First-principles data

[r2SCAN meta-GGA] Mg4SSe2Te (space group Pmm2, #25), at 2 gigapascals: mean atomic volume = 25.9 A^3/atom
[PET-MAD-S 1.6 (machine-learned potential)] K2HgF6 (space group Fm-3m, #225): mean atomic volume = 16.1 A^3/atom
[vdW-DF-C09] Sr4Bi2O (space group I4/mmm, #139): mean atomic volume = 30.3 A^3/atom
[r2SCAN-L] TiTa4Hf5 (space group P4/mmm, #123): mean atomic volume = 20.1 A^3/atom
[BEEF-vdW] Mg2Au2Ga (space group Fdd2, #43): mean atomic volume = 19.4 A^3/atom
[HISS] Rh (space group Fm-3m): mean atomic volume = 13.4 A^3/atom; vs measured: volume 13.75 Å³/atom (diffraction)
[vdW-DF-cx] Ag2CuPS4 (space group I-42m, #121): mean atomic volume = 20.0 A^3/atom
[HISS+SOC] ScZr2Au3Al3 (space group Amm2, #38): mean atomic volume = 18.3 A^3/atom
[HSE06+D3] ZrSnPtS6 (space group P3m1), -0.5% biaxial strain in the (0001) plane: mean atomic volume = 21.5 A^3/atom
[vdW-DF2] CSe2 (space group Pa-3, #205), at 1.5 gigapascals: mean atomic volume = 28.8 A^3/atom
[DFT (PBEsol)] Bi2AsSeCl (space group I-4m2, #119), at 0.5 gigapascals: mean atomic volume = 26.7 A^3/atom
[DFT (PBEsol)] Cd5Hg2S7 (space group R3m, #160): mean atomic volume = 25.0 A^3/atom
[EAM (force field)] fcc Cu: mean atomic volume = 11.8 A^3/atom; vs measured: volume 11.83 Å³/atom (diffraction)
[MS-PBEl] vacancy-ordered double perovskite Cs2TeI6: mean atomic volume = 53.0 A^3/atom
[HSE06 hybrid DFT] YAlO3 (space group R-3c, #167): mean atomic volume = 10.1 A^3/atom; vs measured: YAlO3 (P63/mmc): volume 12.34 Å³/atom (diffraction)
[PET-OMAD-S (machine-learned potential)] langasite-type La3Ga5SnO14: mean atomic volume = 13.6 A^3/atom; vs measured: volume 13.19 Å³/atom (diffraction)